Computed values

BEEF-vdW predicts that cubic caesium potassium antimonide (-1% isotropic strain within the (001) plane) has a calculated smallest direct gap of 0.862 eV. In experiments on CsK2Sb (cubic, Fm-3m), the band gap is 1.0 eV (p-type photocathode).
DD-r2SCANH predicts that rhombohedral zinc silicon nitride (R3m) ([1-100]–[0001] shear strain: +6.75%) has a calculated smallest direct gap of 2.344 eV.
WC predicts that trigonal YAgS2 (yttrium silver sulfide) (P3m1) has a calculated smallest direct gap of 2.041 eV.
r2SCAN50 gives monoclinic HfGe3O8 (Pm) a calculated smallest direct gap of 8.719 eV.
hybrid DFT (HSE06) predicts that cubic zirconium(IV) oxide has a calculated smallest direct gap of 5.362 eV. In the lab, ZrO2 (monoclinic, P21/c) shows a smallest direct gap of 5.3 eV (electron energy loss spectroscopy).
TASK gives rhombohedral HgPb6S6Se (R3m) a calculated smallest direct gap of 1.604 eV.
DFT-PBEsol gives ScNbO4 (Cmc21) a calculated smallest direct gap of 2.909 eV. Experimentally, ScNbO4 (P2/c) has an optical gap of 4.8 eV (from a fit with excitons, not a Tauc plot, at room temperature, by diffuse reflectance, on a powder).
TM predicts that orthorhombic Bi2GeO5 (Cmc21) (-0.75% isotropic strain within the (100) plane) has a calculated smallest direct gap of 2.763 eV. In experiments on Bi2GeO5 (orthorhombic, Cmc21), the optical gap is 3.35 eV (powder, nanostructure, from absorption edge near 370 nm, nanosheet microflowers, UV-vis diffuse reflectance).